Computed values

According to PBEsol, Si2SnGe [P4/mmm] (remark: doubtful: it includes the strain energy of another functional's geometry) has a formation energy from the elements of 0.33 eV/atom.

At the LDA level, CdI2-type stannic selenide shows an atomic volume of 24.7 Å³/atom. In the lab, it shows a volume of 25.74 Å³/atom (diffraction).

At the r2SCAN level, a (100)-oriented surface of CNNb₂ [Imm2, no. 44] (6.0-Å-thick slab) (remark: doubtful: it includes the strain energy of another functional's geometry) shows a surface energy γ of 2.83 J/m².

At the LDA level, a sheet of lead cadmium telluride PbCdTe₂ [R3m, no. 160] (number of layers: 2) (remark: doubtful) shows an electron affinity χ of 4.42 eV.

According to PW91, a (001) film of FeB (about 7 Å thick) has an electron work function of 4.99 eV.

According to PET-OMAD-S (machine-learned potential), intermetallic IrRu [C2/m, no. 12] has a formation energy from the elements of -0.02 eV/atom.

According to GFN1-xTB (tight binding), cubic diamond (carbon) has an atomic volume of 5.6 Å³/atom. In the lab, it shows a volume of 5.67 Å³/atom (303 K, diffraction).

At the rev-vdW-DF2 level, the (001) surface of Sc4InN5 [I4/m] (6.8 Å film) (remark: doubtful: it includes the strain energy of another functional's geometry) shows a surface energy γ of 1.33 J/m².

At the r2SCAN level, a (111)-oriented surface of intermetallic Pd₃In [Pm-3m, no. 221] (4.5-Å-thick slab) shows a D(E) averaged from about 0.2 eV below to about 0.2 eV above EF of 0.821 states/eV per atom.

According to r2SCAN, a (101)-oriented surface of barium strontium chloride BaSrCl₄ [P4/mmm, no. 123] (8.2-Å-thick slab) has an electron affinity χ of 1.46 eV.

According to r2SCANh, the neutral point defect V_S (next to 3 Sn) in titanium tin sulfide TiSnS₄ [P-3m1, no. 164] (24-atom simulation cell) has a calculated largest gap near EF of 0.974 eV and a calculated HOMO-LUMO energy gap ΔEHL of 0.974 eV.

At the PBEsol level, the cadmium copper sulfide CdCuS₂ [P3m1, no. 156] shows a formation energy from the elements of -0.34 eV/atom.

At the PBEsol level, a (010)-oriented surface of GePdPtSi [P2₁/m, no. 11] (7.2-Å-thick slab) shows an electron work function of 4.76 eV.

According to LDA, a (10-10)-oriented surface of w-aluminium nitride (10.8-Å-thick slab) has an electron affinity χ of 3.17 eV. Measurements on AlN (wurtzite, P63mc) find an electron affinity of 1.9 eV (298 K).

At the PBEsol level, Co2PtNiSi4 [Pm] shows a lattice constant a of 5.170 Å, a length of lattice vector b of 3.320 Å, a c of 5.773 Å, a ρ of 8.111 g cm⁻³, a mean NN distance of 2.281 Å and an average distance from Pt to its 10 nearest neighbors of 2.565 Å.

According to PBE, intermetallic MnRe₃Ni₈In₄ [Pm-3m, no. 221] has a ρ of 11.32 g cm⁻³, a mean NN distance of 2.603 Å, a lattice constant a of 6.093 Å, an average distance from Mn to its 8 nearest neighbors of 2.709 Å and an average distance from Re to its 8 nearest neighbors of 2.615 Å.

According to PBEsol, a (111) film of nickel disilicide (~9 Å thick, outermost Si replaced by Mo) has a total magnetic moment per atom of 0.46 Bohr magnetons per atom.

At the PBE level, a (001)-oriented surface of rocksalt nickelous oxide (4.2-Å-thick slab) (remark: not the ground state; doubtful) shows a mean NN distance of 2.061 Å and a shortest interatomic distance d_min of 2.061 Å.

According to HSE06@PBE, a (010)-oriented surface of monoclinic caustic soda (6.7-Å-thick slab) has an electron affinity χ of 1.29 eV.

At the MACE-MPA-0 (machine-learned potential) level, a (110)-oriented surface of magnesium zinc sulfide Mg₃ZnS₄ [P4/mmm, no. 123] (7.6-Å-thick slab) shows a surface energy γ of 0.36 J/m².

According to PBEsol, the neutral point defect V_O in scrutinyite-type tin(IV) oxide (O-rich environment, 48 atoms per supercell) has a defect formation enthalpy ΔHf of 3.87 eV.

At the PBE+D3(BJ) level, a sheet of indium gallium selenide InGaSe₂ [Cm, no. 8] (number of layers: 2) shows a mean NN distance of 2.541 Å, a thickness t measured between outermost atomic centres of 13.33 Å and a mean interlayer spacing ⟨d⟩ of 8.128 Å.

According to PET-OMat-S (machine-learned potential), the zirconium titanium telluride ZrTiTe₄ [P2/m, no. 10] (remark: doubtful: it includes the strain energy of another functional's geometry) has a formation energy from the elements of -0.76 eV/atom.

At the PBEsol level, a (010)-oriented surface of magnesium cadmium zinc oxide MgCdZn₂O₄ [Amm2, no. 38] (7.9-Å-thick slab) shows a mean NN distance of 1.908 Å, a slab thickness between the outermost nuclei of 6.928 Å and a shortest interatomic distance d_min of 1.866 Å.